{"formula": "BaGa2Si2O8", "sg": "C2/c", "xc": "PBE0", "average volume per atom [Å3/atom]": 14.9, "observed": "volume 14.66 Å³/atom (diffraction)"}
{"formula": "beta-CdP₂", "xc": "PBE", "average volume per atom [Å3/atom]": 23.9, "observed": "volume 23.04 Å³/atom (diffraction)"}
{"formula": "alpha-Sm", "sg": "R-3m", "xc": "MS2", "average volume per atom [Å3/atom]": 32.0, "observed": "volume 33.12 Å³/atom (diffraction)"}
{"formula": "tetragonal SrC₂", "sg": "I4/mmm", "xc": "MACE-MPA-0 (a learned potential that was trained on PBE), at its own relaxed structure and not DFT's", "average volume per atom [Å3/atom]": 18.9, "observed": "volume 19.09 Å³/atom (diffraction)"}
{"formula": "NaNO2", "sg": "Imm2", "xc": "r²SCAN+D3", "average volume per atom [Å3/atom]": 12.7, "observed": "volume 13.92 Å³/atom (diffraction)"}
{"formula": "FeB-type YPt", "sg": "Pnma", "xc": "MACE-MPA-0 (a learned potential that was trained on PBE), at its own relaxed structure and not DFT's", "average volume per atom [Å3/atom]": 22.4}
{"formula": "CdSiP2", "sg": "I-42d", "xc": "r2SCAN", "average volume per atom [Å3/atom]": 21.2}
{"formula": "B33 ZrNi", "xc": "PBE0", "average volume per atom [Å3/atom]": 16.4, "observed": "volume 16.65 Å³/atom (diffraction)"}
{"formula": "beryllonite (NaBePO4)", "sg": "P21/c", "xc": "r²SCAN+rVV10", "average volume per atom [Å3/atom]": 10.5, "observed": "volume 10.65 Å³/atom (diffraction)"}
{"formula": "LiBa₄Ga₅Se₁₂", "sg": "P4̄2₁c", "xc": "PBE0", "average volume per atom [Å3/atom]": 28.1, "observed": "volume 27.35 Å³/atom (93 K, diffraction)"}
{"formula": "Cs₂ZnGe₃Te₈", "sg": "P2₁2₁2₁", "xc": "r²SCANh", "average volume per atom [Å3/atom]": 38.3, "observed": "volume 35.86 Å³/atom (293 K, diffraction)"}
{"formula": "AuCl3", "sg": "P21/c", "xc": "PBE0", "average volume per atom [Å3/atom]": 33.7, "observed": "volume 26.81 Å³/atom (diffraction)"}